Ni2Cu3Al (space group No. 6), -1.2% equibiaxial strain in (001) / PET-OMat-S (machine-learned potential) / V/N 11.7 Å³ per atom
Heusler Ru2FeSn, -1.2% equibiaxial strain in (001) / PBEsol / total magnetic moment per atom 1.02 Bohr magnetons per atom [expt.: unstrained Ru2FeSn (Heusler, Fm-3m): saturation moment per atom 0.825 μB (77 K, in a field of 7 kOe)]
CsKHCl (space group P4mm) / LDA / average ε∞ 2.694 / mean long-wavelength refractive index 1.641 / birefringence (ne − no) -0.039
K2Mn2O3 (space group No. 14) / PBE / V/N 16.6 Å³ per atom
Pb2CGe (space group No. 156) / PET-OMat-S (machine-learned potential) / VRH shear modulus G 13.77 GPa / isotropic Young's modulus in the Voigt–Reuss–Hill (VRH) scheme 37.53 GPa / c11 58.99 GPa / c12 35.83 GPa / c13 38.76 GPa / c33 67.99 GPa
FeOCl-type ZrNCl / PBE+D3(BJ) / bulk modulus 42 GPa
CdGa2S4 (space group I-4) / LDA / V/N 21.4 Å³ per atom [expt.: volume 22.37 Å³/atom (diffraction)]
Sn5Si7 (space group Cm) / PET-OMAD-S (machine-learned potential) / V/N 25.4 Å³ per atom
Ag2PbGeS4 (space group C2/m) / PBE / ρ 6.368 g/cc / average nearest-neighbor distance ⟨dNN⟩ 2.679 Å / unit-cell edge length a 12.69 Å / b-axis lattice constant 3.850 Å / lattice constant c 6.772 Å / lattice angle β of the conventional cell 100.4 °
fluorite-type SiO2 (space group No. 225) / rVV10 / V/N 8.2 Å³ per atom [expt.: SiO2 (P3221): volume 12.55 Å³/atom (diffraction)]
MoV (space group No. 65) / vdW-DF-cx / V/N 14.3 Å³ per atom
InVSe4 (space group No. 31), -1.6% equibiaxial strain in (001) / PBE+D3(BJ) (remark: doubtful: the average over energy may be far from the value at the Fermi level itself, and can even change the other way) / DOS within ~0.4 eV of EF 0.540 states/eV per atom
CdIn2SiO6 (space group P4/mmm), at 8 GPa / PBE / V/N 11.6 Å³ per atom
HfSi4C5 (space group No. 160) / PET-OMat-S (machine-learned potential) (remark: without LO-TO splitting) / ω_max(Γ) 885 cm-1
CsNaMnH6 (space group No. 216) / HSE06 / largest local magnetic moment (spin contribution) 2.394 μ_B
MoNb2N3 (space group No. 164) / PET-MAD-S 1.6 (machine-learned potential) (remark: doubtful: it relaxed to a cell whose proportions differ from the given one's by over 8%) / V/N 10.6 Å³ per atom
Ba3Ca (space group Pm-3m) / r2SCAN / calculated energy band gap 0.00 eV
LiMg2Zn (space group No. 225), at the lattice parameters of LiMg2Hg / PBE / bulk modulus 29 GPa
In2GaAl3N6 (space group No. 156) / PET-OMAD-S+D3(BJ) (machine-learned potential) / VRH shear modulus G 153.4 GPa / isotropic Young's modulus in the Voigt–Reuss–Hill (VRH) scheme 376.9 GPa / c11 453.8 GPa / c12 143.4 GPa / c13 87.44 GPa / c33 540.4 GPa
Pt3CoAl4 (space group No. 146) / EAM (force field) (remark: without LO-TO splitting) / ω_max(Γ) 324 cm-1
chalcopyrite MgSiAs2 (space group I-42d) / PW91 / VRH shear modulus G 28.41 GPa / isotropic Young's modulus in the Voigt–Reuss–Hill (VRH) scheme 73.45 GPa / c11 94.49 GPa / c12 42.61 GPa / c13 48.24 GPa
Ge2SnN4 (space group No. 9) / PBEsol / bulk modulus 137 GPa
ScAlN2 (space group No. 12) / PBE / V/N 10.0 Å³ per atom
PtFe4 (space group No. 139) / PBEsol / wavenumber of the lowest-lying optical phonon at the Brillouin zone centre (negative if imaginary) 118.9 cm-1
CdZnSSe (space group R3m) / PBEsol (remark: without LO-TO splitting) / ω_max(Γ) 277 cm-1
GeSn2N4 (space group No. 11), under 5 GPa / PBE / calculated min. direct gap 0.816 eV
zinc-blende AlAs (space group No. 216), -1% equibiaxial strain in (001) / GFN1-xTB (tight binding) / V/N 21.5 Å³ per atom [expt.: unstrained AlAs (F-43m): volume 22.67 Å³/atom (diffraction)]
Hg2SSe (space group No. 156) / PBE / wavenumber of the lowest-lying optical phonon at the Brillouin zone centre (negative if imaginary) 22.41 cm-1
Lu4Fe13C4 (space group No. 65) / PBE / V/N 13.0 Å³ per atom
MgCd2ZnS4 (space group P3m1), -3.6% uniaxial strain along [11-20] / GW (G0W0 from PBE) / calculated min. direct gap 2.516 eV
6H-CdI2 (space group P-3m1), +3% biaxial strain in the (0001) plane / PET-OMAD-S+D3(BJ) (machine-learned potential) / wavenumber of the lowest-lying optical phonon at the Brillouin zone centre (negative if imaginary) 19.56 cm-1
TaP (space group P-6m2), -2.25% biaxial strain in the (11-20) plane / PBE / DOS within ~0.2 eV of EF 0.157 states/eV per atom / mean Fermi velocity ⟨vF⟩ 4.137 10⁵ m/s / strain energy per atom 20.13 meV atom⁻¹ / mean in-plane stress σ∥ (positive = tensile) -8.850 GPa